Ga2Li3 (R-3m, #166), shear strain of +5.4% between the [0001] and [11-20] directions; PBEsol; EPC constant λ: 0.351; electron mean free path at room temperature: 13.09 nm
CN2NbTa2 (P-6m2, #187); PBEsol (remark: doubtful); EPC constant λ: 0.291
rock-salt zirconium monocarbide; PBEsol; EPC constant λ: 0.172; electron mean free path at room temperature: 22.15 nm
Ti (titanium) (Fm-3m, #225), at 12 gigapascals; r2SCAN; EPC constant λ: 1.168; electron mean free path at room temperature: 1.761 nm; vs experiment: Ti (hcp, P63/mmc) at ambient pressure: electron–phonon coupling constant = 0.38
PdIn (Pm-3m); r2SCAN; EPC constant λ: 0.489; electron mean free path at room temperature: 9.524 nm
Nb (Im-3m); r2SCAN; EPC constant λ: 1.580; electron mean free path at room temperature: 2.385 nm; vs experiment: electron–phonon coupling constant = 1.03 (tunnelling, fully oxidized Al barrier junction, conventional tunnel junction)
B2 rhodium aluminide, at 4.5 gigapascals; r2SCAN; EPC constant λ: 0.111; electron mean free path at room temperature: 63.77 nm
fcc calcium, shear strain of +3% between the [001] and [110] directions; PBEsol (remark: doubtful); EPC constant λ: 0.146
fluorite-type Ga2Pt, ε_biax = -1% in the (110) plane; PBEsol; EPC constant λ: 0.665; electron mean free path at room temperature: 7.741 nm
body-centered cubic rubidium; r2SCAN; EPC constant λ: 0.098; electron mean free path at room temperature: 52.73 nm
AlB2-type magnesium diboride, uniaxially strained by -1.5% along [11-20], zero transverse strain; r2SCAN; EPC constant λ: 0.661; electron mean free path at room temperature: 19.14 nm; vs experiment: unstrained MgB2 (P6/mmm): electron–phonon coupling constant = 0.89 (polycrystal, 87.7% dense, by McMillan's formula, McMillan formula with Tc = 39 K)
gamma-vanadium dihydride; r2SCAN; EPC constant λ: 0.354; electron mean free path at room temperature: 5.068 nm
Ir (iridium); PBEsol; EPC constant λ: 0.399; electron mean free path at room temperature: 9.082 nm; vs experiment: electron–phonon coupling constant = 0.35 (fcc)
beta-CuPd; r2SCAN; EPC constant λ: 0.096; electron mean free path at room temperature: 34.94 nm
HfOs (Pm-3m); r2SCAN; EPC constant λ: 0.071; electron mean free path at room temperature: 79.61 nm
rock-salt hafnium mononitride (Fm-3m, #225), (110) biaxial strain, ε∥ = +2.4%, ε⊥ = 0; PBEsol; EPC constant λ: 0.818; electron mean free path at room temperature: 4.975 nm
C15 TaV2 (Fd-3m, #227), at 2 gigapascals; r2SCAN (remark: doubtful); EPC constant λ: 1.142; electron mean free path at room temperature: 1.443 nm
Pt (platinum); r2SCAN; EPC constant λ: 0.698; electron mean free path at room temperature: 5.053 nm; vs experiment: electron–phonon coupling constant = 0.6 (empirical, from tunnelling, Tc and specific heat)
B2 AuMg; PBEsol; EPC constant λ: 0.371; electron mean free path at room temperature: 16.47 nm
OsO2 (osmium dioxide) (P42/mnm, #136), ε_biax = -1.5% in the (110) plane; PBEsol; EPC constant λ: 0.757; electron mean free path at room temperature: 5.590 nm
RuAl (ruthenium aluminide) (Pm-3m, #221), with the lattice vectors of RuSi; r2SCAN; EPC constant λ: 0.352; electron mean free path at room temperature: 10.69 nm
A15 SbV3 (Pm-3n, #223); PBEsol (remark: doubtful); EPC constant λ: 0.362; electron mean free path at room temperature: 3.652 nm
fluorite-type PtSn2; PBEsol; EPC constant λ: 0.337; electron mean free path at room temperature: 13.69 nm
Ag (Fm-3m), +1.5% shear strain between [110] and [001]; r2SCAN; EPC constant λ: 0.140; electron mean free path at room temperature: 49.50 nm; vs experiment: unstrained Ag (Fm-3m): electron–phonon coupling constant = 0.1 (point-contact (transport-like) lambda, free-electron model, point-contact spectroscopy)